1. ordered Ge$_{0.0625}$Si$_{0.9375}$ [P3m1], sheared by +1.2% between the [0001] and [11-20] axes: GFN1-xTB (tight binding) calculated smallest direct gap 0.796 eV
2. zirconium carbide [P6$_{3}$mc]: HSE06@PBE calculated smallest direct gap 1.379 eV
3. ordered Hf$_{0.25}$Ti$_{0.75}$O$_{2}$ [P-4m2]: DFT (PBEsol) calculated smallest direct gap 2.211 eV
4. ordered PbSe$_{0.5}$Te$_{0.5}$ [P4mm], under uniaxial strain of -0.5% in the [001] direction: HSE06@PBE calculated smallest direct gap 0.630 eV [experiment: unstrained PbSe0.5Te0.5 (alloy, Fm-3m): band gap = 0.3 eV (300 K, optical gap)]